Simulation summary

We ran PBE on fluorite-type NiSi2 (under 12 GPa pressure) and found that its D(E) averaged from about 0.2 eV below to about 0.2 eV above EF is 0.290 states/eV per atom, its avg. Fermi velocity vF is 6.424 10⁵ m/s, its unscreened plasma energy averaged over polarisation directions is 5.473 eV and its direction-averaged ρλ is 12.93 10⁻¹⁶ Ω m². Experiment gives NiSi2 (Fm-3m) at ambient pressure a plasma energy of 4.6 eV (Drude fit to optical constants).
We ran r2SCAN on Ru3Si2 in P-6m2 and found that its D(E) averaged from about 0.2 eV below to about 0.2 eV above EF is 0.933 states/eV per atom.
We ran optB88-vdW on cubic Laves phase SrIr2 (uniaxial strain ∥ [111]: -2.4%) (remark: doubtful: the average over energy may be far from the value at the Fermi level itself, and can even change the other way) and found that its D(E) averaged from about 0.2 eV below to about 0.2 eV above EF is 1.024 states/eV per atom.
We ran LDA on trigonal SnReSe4 in P-3m1, no. 164 (under 1 GPa pressure) and found that its D(E) averaged from about 0.2 eV below to about 0.2 eV above EF is 0.509 states/eV per atom, its spin polarization near the Fermi level is 38.69 % and its largest single-site spin moment (m_max) is 0.807 Bohr magnetons.
When monoclinic SiAl6 in C2/m, no. 12 is calculated with PBEsol (remark: doubtful: the k-mesh, or the interpolation on it, may be too coarse), the D(E) averaged from about 0.2 eV below to about 0.2 eV above EF is 0.389 states/eV per atom.
When GaBAs2 in R3m (on the lattice of GaBP2) is calculated with PBEsol (remark: doubtful), the D(E) averaged from about 0.2 eV below to about 0.2 eV above EF is 0.048 states/eV per atom.
We ran r2SCAN on WMoN2 in Pmm2 (-1.5% uniaxial strain along [100]) and found that its D(E) averaged from about 0.2 eV below to about 0.2 eV above EF is 0.501 states/eV per atom, its avg. Fermi velocity vF is 5.629 10⁵ m/s, its E_strain is 4.172 meV/atom and its longitudinal stress in uniaxial tension (+) or compression (−) is -8.763 GPa.
We ran optB86b-vdW on tetragonal Ca2BiNbO6 in P4/mmm, no. 123 and found that its D(E) averaged from about 0.2 eV below to about 0.2 eV above EF is 0.143 states/eV per atom.
We ran PBE on orthorhombic SrCuO2 in Cmcm, no. 63 ((001) plane strained biaxially by -1.5%, remaining dimensions unchanged) and found that its D(E) averaged from about 0.2 eV below to about 0.2 eV above EF is 0.173 states/eV per atom and its E_strain is 5.213 meV/atom.
We ran PBE on rhombohedral Ga5N2P2As in R3m, no. 160 (uniaxial strain ∥ [0001]: +1%) and found that its D(E) averaged from about 0.2 eV below to about 0.2 eV above EF is 0.061 states/eV per atom, its E_strain is 0.897 meV/atom and its longitudinal stress in uniaxial tension (+) or compression (−) is 1.725 GPa.
We ran SCAN on orthorhombic HfWNbN3 in Imm2, no. 44 and found that its D(E) averaged from about 0.2 eV below to about 0.2 eV above EF is 0.341 states/eV per atom.
When orthorhombic Nb2Mo3Co3 in Amm2, no. 38 is calculated with r2SCAN, the D(E) averaged from about 0.2 eV below to about 0.2 eV above EF is 1.169 states/eV per atom.
When VSnSe4 in P2/m is calculated with PBE+D3(BJ), the D(E) averaged from about 0.2 eV below to about 0.2 eV above EF is 0.558 states/eV per atom, the spin polarization near the Fermi level is 48.06 % and the largest single-site spin moment (m_max) is 0.931 Bohr magnetons.
When rhombohedral AgAl3 in R-3m, no. 166 (with the lattice vectors of NiAl3) is calculated with PBE (remark: doubtful), the D(E) averaged from about 0.2 eV below to about 0.2 eV above EF is 0.399 states/eV per atom.
When cubic ordered Sn0.5Ge0.5 in F-43m, no. 216 is calculated with optB86b-vdW (remark: doubtful), the D(E) averaged from about 0.2 eV below to about 0.2 eV above EF is 0.054 states/eV per atom.
When rock-salt TiC (under 9 GPa pressure) is calculated with revTPSS, the D(E) averaged from about 0.2 eV below to about 0.2 eV above EF is 0.144 states/eV per atom.
When orthorhombic Ti4VCN4 in Immm, no. 71 ((001) biaxial strain, ε = -0.5%) is calculated with LDA, the D(E) averaged from about 0.2 eV below to about 0.2 eV above EF is 0.459 states/eV per atom.
When Ga3AlN3As in P3m1 is calculated with LDA, the D(E) averaged from about 0.2 eV below to about 0.2 eV above EF is 0.160 states/eV per atom.
When tetragonal Ca2PdO2Cl2 in I4/mmm, no. 139 is calculated with PBEsol (remark: doubtful), the D(E) averaged from about 0.2 eV below to about 0.2 eV above EF is 0.280 states/eV per atom.
We ran WC on TiReB in Fmmm and found that its D(E) averaged from about 0.2 eV below to about 0.2 eV above EF is 0.409 states/eV per atom.
When orthorhombic ZrSi3C2Ge2 in Amm2, no. 38 is calculated with PBE, the D(E) averaged from about 0.2 eV below to about 0.2 eV above EF is 0.244 states/eV per atom.
When cubic CoAl3 in Pm-3m, no. 221 (uniaxial strain ∥ [111]: -1.2%) is calculated with PBEsol, the D(E) averaged from about 0.2 eV below to about 0.2 eV above EF is 0.371 states/eV per atom, the E_strain is 1.145 meV/atom and the longitudinal stress in uniaxial tension (+) or compression (−) is -2.308 GPa.
We ran r2SCAN on Ge4Si3C in Cm (-1.2% biaxial strain in the (001) plane) and found that its D(E) averaged from about 0.2 eV below to about 0.2 eV above EF is 0.083 states/eV per atom, its E_strain is 3.353 meV/atom and its avg. in-plane stress (+ = tension) is -2.395 GPa.
When simple cubic Bi (under 3 GPa pressure) is calculated with LDA+SOC, the D(E) averaged from about 0.2 eV below to about 0.2 eV above EF is 0.567 states/eV per atom and the avg. Fermi velocity vF is 12.85 10⁵ m/s.
When rhombohedral Co3PtSi4 in R3, no. 146 (strained +2.25% in shear between [11-20] and [0001]) is calculated with PBEsol, the D(E) averaged from about 0.2 eV below to about 0.2 eV above EF is 0.432 states/eV per atom, the E_strain is 1.488 meV/atom and the shearing stress is 1.838 GPa.
We ran WC on tetragonal BiSb in P4/mmm, no. 123 (initially P4/mmm) and found that its D(E) averaged from about 0.2 eV below to about 0.2 eV above EF is 0.579 states/eV per atom.
When orthorhombic Ag6AlAs in Pmm2, no. 25 is calculated with PBE, the D(E) averaged from about 0.2 eV below to about 0.2 eV above EF is 0.278 states/eV per atom.
We ran PBE+D3(BJ) on monoclinic VSnS4 in P2/m, no. 10 (uniaxial strain ∥ [001]: +0.8%) and found that its D(E) averaged from about 0.2 eV below to about 0.2 eV above EF is 0.454 states/eV per atom, its spin polarization near the Fermi level is 57.47 %, its largest single-site spin moment (m_max) is 0.794 Bohr magnetons, its E_strain is 0.483 meV/atom and its longitudinal stress in uniaxial tension (+) or compression (−) is 1.020 GPa.
When tetragonal Ta2N in I41/amd, no. 141 is calculated with r2SCAN, the D(E) averaged from about 0.2 eV below to about 0.2 eV above EF is 0.362 states/eV per atom.
When Ti2N in R-3m is calculated with LAK, the D(E) averaged from about 0.2 eV below to about 0.2 eV above EF is 0.791 states/eV per atom and the avg. Fermi velocity vF is 3.115 10⁵ m/s.
We ran r2SCAN on orthorhombic ZrTaNb2N4 in Pmm2, no. 25 and found that its D(E) averaged from about 0.2 eV below to about 0.2 eV above EF is 0.350 states/eV per atom.
When TaC in F-43m is calculated with LDA+SOC, the D(E) averaged from about 0.2 eV below to about 0.2 eV above EF is 0.365 states/eV per atom and the avg. Fermi velocity vF is 6.810 10⁵ m/s.